Calculated properties

* Al2In2N3As (Pm): PBEsol atomic volume 15.2 Å3/atom
* ferroelectric LiTaO3 (R3c), +3% biaxial strain in the (0001) plane: DD-r²SCANH calculated band-gap energy 5.81 eV; vs observed: unstrained LiTaO3 (R3c): band gap 4.53 eV (powder, diffuse reflectance)
* Cs6B2AsP3 (P1): PBEsol total (electronic + ionic) dielectric constant 10.0
* Sn2Zn2Se3Te (Cm): r2SCAN aggregate shear-wave velocity VS 1.367 km s⁻¹, Debye temperature from elastic constants 145.9 K